BaMnGe (P4/nmm) was studied in WC, where its density of states within about 0.2 eV of the Fermi level equals 0.945 states/eV per atom, its spin polarisation near the Fermi level equals -32.99 % and its largest spin moment on one atom equals 3.462 μB. When it is measured, the ordered moment is 3.7 μB (for Mn, by neutron diffraction).

CsRbK2CdAs2 (R3m) was studied in B1WC, where its calculated smallest direct gap equals 1.513 eV.

Within GGA-PBEsol, MgTi2O4 (Fd-3m, #227) (ε_biax = +2% in the (110) plane) is found to have a lowest optical phonon at the zone centre (negative if imaginary) of 176.2 cm⁻¹.

Na2HOCl (P21/m) was studied in r²SCAN (remark: doubtful: two programs disagree under PBEsol), where its lattice constant a equals 5.838 Å and its β of the conventional cell equals 102.2 °.

Zr3Rh (Pm-3n, #223) was studied in HSE, where its lowest optical phonon at the zone centre (negative if imaginary) equals 52.74 cm⁻¹.

Within r²SCAN+D3(BJ)-ATM, Ta5V (P4/mmm, #123) is found to have a volume of 17 Å³ per atom.

CsNbS2 (P-6m2) was studied in HSE03, where its calculated smallest direct gap equals 1.189 eV.

Within optPBE-vdW, NbAs2 (C2/m, #12) (ε_biax = +0.5% in the (001) plane) is found to have a lowest optical phonon at the zone centre (negative if imaginary) of 125.0 cm⁻¹.

Within PET-OMat-S (machine-learned potential), Ti5Ni3 (P4/mmm, #123) is found to have a lowest optical phonon at the zone centre (negative if imaginary) of 82.15 cm⁻¹.

Within r²SCAN+rVV10, HfSnSe4 (P-3m1) (1 + 1 superlattice) is found to have a calculated band gap of 0.7 eV.

Within DD-r²SCANH, Rb2S (P4_2/mnm, #136) is found to have a calculated band gap of 3.3 eV.

Within AM05, HgTlAlSeTe3 (P1, #1) is found to have a formation energy of -0.3 eV per atom.

Within HISS, Ca2VO3 (Immm) (-1.6% uniaxial strain along [010]) is found to have a net magnetic moment of 0.0 μB per atom.

TiTaAuC (R3m) was studied in PET-MAD-S 1.6 (machine-learned potential), where its shear modulus (Hill average) equals 66.54 GPa, its Young's modulus (Hill average) equals 176.2 GPa, its elastic constant C11 equals 260.2 GPa, its elastic constant C12 equals 90.92 GPa, its elastic constant C13 equals 133.7 GPa and its elastic constant C33 equals 275.9 GPa.

Within CAM-B3LYP, AgCuAl2Te4 (I-4, #82) (ε_biax = +3% in the (100) plane) is found to have a calculated band gap of 4.3 eV.

LiAs3O8 (C2/m, #12) was studied in GGA-PBEsol (remark: doubtful: two programs disagree under PBEsol), where its volume equals 12 Å³ per atom.

Within r²SCAN+D3(BJ), InClBr2 (Cm, #8) is found to have a formation energy of -1.3 eV per atom.

Within GGA-PBEsol, Ag2GaSn (P4/mmm, #123) is found to have a formation energy of 0.0 eV per atom.

Te2Se (R3m, #160) (ε_biax = -2.4% in the (0001) plane) was studied in GW (G0W0 from HSE06), where its calculated band gap equals 0.8 eV.

ZnLaCoAl2 (P4/mmm, #123) was studied in SevenNet-l3i5 (machine-learned potential), where its volume equals 19 Å³ per atom.

Fe4AlGaB4 (C2/m, #12) was studied in SevenNet-l3i5 (machine-learned potential), where its shear modulus (Hill average) equals 72.41 GPa, its Young's modulus (Hill average) equals 195.7 GPa, its highest zone-centre vibration of the computed cell equals 740.6 cm⁻¹, its energy of mixing from Fe2AlB2 and Fe2GaB2 in the Cmmm structure equals 2.535 meV/atom, its Poisson's ratio (Hill average) equals 0.351 and its longitudinal speed of sound in a polycrystal equals 7.069 km/s.

Within GGA-PBEsol, CdZn3SeTe3 (Amm2, #38) is found to have a bulk modulus of 51 GPa.

3R-NbS2 (R3m, #160) was studied in HSE06+D3(BJ), where its volume equals 18 Å³ per atom.

Within SevenNet-0 (machine-learned potential), InGa3P3Sb (R3m, #160) is found to have a lowest optical phonon at the zone centre (negative if imaginary) of 37.13 cm⁻¹.

Within optB88-vdW, Ti4AlSnC2 (P-6m2, #187) is found to have a calculated band gap of 0.0 eV.

YAlO3 (R-3c, #167) (ε_biax = +2.4% in the (0001) plane) was studied in GGA-PBEsol, where its energy relative to the unstrained cell equals 16.75 meV/atom and its mean in-plane stress, positive in tension equals 11.08 GPa.

MnP-type PdSi (Pnma, #62) was studied in HSE (remark: without LO-TO splitting), where its highest zone-center phonon frequency equals 391 cm⁻¹.

GaAl2As3 (I-4m2, #119) was studied in DFT-LDA, where its volume equals 22 Å³ per atom.

columbite TiO2 (ε_biax = -1% in the (001) plane) was studied in DFT-LDA, where its calculated band gap equals 2.6 eV. Experiment gives TiO2 (Pbcn) a band gap of 3.18 eV (powder, nanostructure, valence-loss EELS and UV-VIS diffuse reflectance).

Within HSE, Ir2Si3 (P-3m1, #164) (at the lattice parameters of Co2Si3) is found to have a calculated band gap of 0.0 eV.

Within HSE, TiAuIn (P63/mmc) is found to have a formation energy of -0.3 eV per atom.

CdAt2 (P4_2/nmc, #137) was studied in HSEsol, where its calculated band gap equals 2.0 eV.